Calculated properties

- orthorhombic CdAg$_{2}$SiS$_{2}$Se$_{2}$ (Fmm2): LAK electron effective mass 0.19 m_0
- tetragonal Pd$_{2}$CoFe$_{3}$ (P4/mmm): MACE-MPA-0 (machine-learned potential) atomic volume 13 Å^3/atom
- rhombohedral PbS (lead sulfide) (R3m): DFT (r2SCAN) (remark: without LO-TO splitting) ω$_{max}$(Γ) 229 cm⁻¹ [experimental value: PbS (Fm-3m): highest zone-centre phonon 65 cm⁻¹ (at 300 K)]
- isokite (MgCaPO$_{4}$F): revM11 theoretical E$_{gap}$ 13.5 eV
- monoclinic Hg$_{2}$Li$_{2}$Fr$_{2}$TeSe$_{3}$ (C2): r2SCAN+D3(BJ) (remark: doubtful: it includes the strain energy of another functional's geometry) formation enthalpy -1.0 eV atom⁻¹
- orthorhombic Mg$_{4}$SO$_{3}$ (Amm2): MACE-MPA-0 (machine-learned potential) atomic volume 15 Å^3/atom
- CsNaMoCl6 (P312), -2.4% biaxial strain in the (0001) plane: DFT (r2SCAN) max. atomic spin moment m$_{s}$ 1.518 Bohr magnetons, total energy per atom referenced to zero strain 2.552 meV per atom, average in-plane normal stress (+ tensile, − compressive) -0.514 GPa
- cubic FeZrBa$_{2}$O$_{6}$ (Fm$\bar{3}$m): DFT-PBEsol (remark: doubtful) atomic volume 13 Å^3/atom
- zinc-blende BP (F-43m), +4.5% shear strain between [110] and [001]: SevenNet-0 (machine-learned potential) (remark: without LO-TO splitting) ω$_{max}$(Γ) 576 cm⁻¹ [experimental value: unstrained BP (zinc blende, F-43m): highest zone-centre phonon 794 cm⁻¹ (300 K, Raman scattering)]
- monoclinic ordered CdSe$_{0.25}$Te$_{0.75}$ (Pm), (001)-plane biaxial strain: -1.5%, cell clamped out of plane: bond-order (force field) (remark: without LO-TO splitting) ω$_{max}$(Γ) 217 cm⁻¹
- rhombohedral ZnLiSH (R$\bar{3}$m): optB88-vdW atomic volume 15 Å^3/atom
- tetragonal RuSrBa$_{2}$Se$_{6}$ (I4/m): PBEsol+DMFT largest persistent d-electron local moment in the paramagnet 0.526 Bohr magnetons, max. instantaneous d moment 1.422 Bohr magnetons, quasiparticle mass enhancement 1.462